Simulation summary

intermetallic Zr4NiGa [P4/mcc]
functional: LDA
average volume per atom: 18.3 A^3/atom

Sr2CdPAs [Cmc21]
functional: PBEsol
average volume per atom: 27.0 A^3/atom

TlTaSe3 (thallium tantalum selenide) [Pnma]
functional: r²SCAN+D3(BJ)-ATM
average volume per atom: 25.9 A^3/atom

intermetallic PtAl2In2Ga [P-4m2]
functional: r²SCAN-L
average volume per atom: 20.6 A^3/atom

LaTeO4F [C2/m]
functional: SevenNet-0 (machine-learned potential)
average volume per atom: 19.0 A^3/atom

Al5As2Sb3 [Cm]
functional: r2SCAN
average volume per atom: 26.7 A^3/atom

Sr3Zr2PbO9 [P-3m1]
functional: mBEEF
average volume per atom: 14.6 A^3/atom

Cs2LiAlH6 (cesium lithium aluminum hydride) [Fm-3m]
functional: r2SCAN
average volume per atom: 15.1 A^3/atom

AgLiCdSiSeS3 [P1]
functional: HSE06
average volume per atom: 22.2 A^3/atom

intermetallic BaMgZn2Ga2 [P-3m1]
functional: SevenNet-0 (machine-learned potential)
average volume per atom: 23.1 A^3/atom

Zr3TiAs4 (zirconium titanium arsenide) [P3m1]
functional: r2SCAN
average volume per atom: 19.7 A^3/atom

Al6PAs2Sb3 [Cm]
functional: HSE06
average volume per atom: 25.5 A^3/atom

CuCoS2 (copper cobalt sulfide) [R-3m]
functional: MACE-MPA-0 (machine-learned potential)
average volume per atom: 16.0 A^3/atom

Pd2P [Cmc21]
functional: r2SCAN
average volume per atom: 14.7 A^3/atom

bismuth selenide chloride [Pnma]
functional: r²SCAN+D4
average volume per atom: 28.1 A^3/atom

NpCuPO [P4/nmm]
functional: PBEsol
average volume per atom: 13.9 A^3/atom
experiment: volume 14.57 Å³/atom (100 K, diffraction)